Computed values

- GaCu$_{3}$Ca$_{2}$ in R-3m: DFT-PBEsol (remark: without LO-TO splitting) highest-frequency Γ mode without LO–TO splitting 219 cm⁻¹
- AlAuPdHf in F-43m: hybrid DFT (HSE06) (remark: without LO-TO splitting) highest-frequency Γ mode without LO–TO splitting 216 cm⁻¹
- C$_{3}$Ge$_{12}$Si in R3m: PET-MAD-S 1.6 (machine-learned potential) (remark: without LO-TO splitting) highest-frequency Γ mode without LO–TO splitting 689 cm⁻¹
- C$_{13}$H$_{10}$N$_{4}$S$_{5}$ in C2, pressure: 2 GPa: rVV10 (remark: without LO-TO splitting) highest-frequency Γ mode without LO–TO splitting 3268 cm⁻¹
- GeMg4O5 in I4/mmm: MACE-MPA-0 (machine-learned potential) (remark: without LO-TO splitting) highest-frequency Γ mode without LO–TO splitting 534 cm⁻¹
- MgScGa6 in P4/mmm: PET-OMat-S (machine-learned potential) (remark: without LO-TO splitting) highest-frequency Γ mode without LO–TO splitting 214 cm⁻¹
- Sc$_{4}$CaSrO$_{8}$ in Amm2: SevenNet-l3i5 (machine-learned potential) (remark: without LO-TO splitting) highest-frequency Γ mode without LO–TO splitting 631 cm⁻¹
- C$_{20}$H$_{12}$N$_{4}$S$_{4}$ in C2/c: PET-OMat-S+D3(BJ) (machine-learned potential) (remark: without LO-TO splitting) highest-frequency Γ mode without LO–TO splitting 3188 cm⁻¹
- HfGa12 in Fm-3m: PET-OMAD-S (machine-learned potential) (remark: without LO-TO splitting) highest-frequency Γ mode without LO–TO splitting 316 cm⁻¹
- Pb2Te3 in C2/c: PET-OMAD-S (machine-learned potential) (remark: without LO-TO splitting) highest-frequency Γ mode without LO–TO splitting 147 cm⁻¹
- Cd$_{6}$S$_{5}$Se in R3m: PET-OMAD-S (machine-learned potential) (remark: without LO-TO splitting) highest-frequency Γ mode without LO–TO splitting 291 cm⁻¹
- WZrCaO$_{6}$ in P312: PET-OMat-S (machine-learned potential) (remark: without LO-TO splitting) highest-frequency Γ mode without LO–TO splitting 751 cm⁻¹
- Na2YLaO4 in P2/m: MACE-MPA-0 (machine-learned potential) (remark: without LO-TO splitting) highest-frequency Γ mode without LO–TO splitting 469 cm⁻¹
- Ni2AuAgPb4 in P2/m: hybrid DFT (HSE06) (remark: without LO-TO splitting) highest-frequency Γ mode without LO–TO splitting 175 cm⁻¹
- Hf$_{4}$Ta$_{3}$ in I4/mmm: DFT-PBEsol (remark: without LO-TO splitting) highest-frequency Γ mode without LO–TO splitting 151 cm⁻¹
- Zn$_{4}$MgS$_{3}$Se$_{2}$ in I-4m2: PET-MAD-S 1.6 (machine-learned potential) (remark: without LO-TO splitting) highest-frequency Γ mode without LO–TO splitting 362 cm⁻¹
- CaC$_{2}$ in I4/mmm, -3.6% (110) biaxial strain, out-of-plane dimension fixed: DFT-PBEsol (remark: without LO-TO splitting) highest-frequency Γ mode without LO–TO splitting 1902 cm⁻¹ [measured: unstrained CaC2 (I4/mmm): highest zone-centre phonon 1864 cm⁻¹ (powder, Raman at room temperature)]
- Co$_{3}$Rh in Imm2: DFT (LDA) (remark: without LO-TO splitting) highest-frequency Γ mode without LO–TO splitting 318 cm⁻¹
- CO2-III in Cmce: r²SCAN+D3(BJ) (remark: without LO-TO splitting) highest-frequency Γ mode without LO–TO splitting 2391 cm⁻¹ [measured: CO2 (alpha-CO2 (cubic), Pa-3): highest zone-centre phonon 2344 cm⁻¹ (film, 65 K, infrared transmission spectroscopy)]
- Ti2NbSb in P4/mmm: PET-OMat-S (machine-learned potential) (remark: without LO-TO splitting) highest-frequency Γ mode without LO–TO splitting 244 cm⁻¹
- AgSbS16F6 in C2/c, at 1 GPa: HSE06+D3(BJ) (remark: without LO-TO splitting) highest-frequency Γ mode without LO–TO splitting 660 cm⁻¹
- C$_{22}$H$_{18}$O$_{2}$ in P-1, pressure: 0.5 GPa: r²SCAN+D3(BJ) (remark: without LO-TO splitting) highest-frequency Γ mode without LO–TO splitting 3230 cm⁻¹
- orthopyroxene MgGeO$_{3}$, (001) in-plane biaxial strain of -2.25%: rigid-ion Morse (force field) (remark: without LO-TO splitting) highest-frequency Γ mode without LO–TO splitting 1040 cm⁻¹ [measured: unstrained MgGeO3 (Pbca): highest zone-centre phonon 903 cm⁻¹ (powder, micro-Raman spectroscopy)]
- CoPS in Pca2$_{1}$: PET-OMat-S (machine-learned potential) (remark: without LO-TO splitting) highest-frequency Γ mode without LO–TO splitting 453 cm⁻¹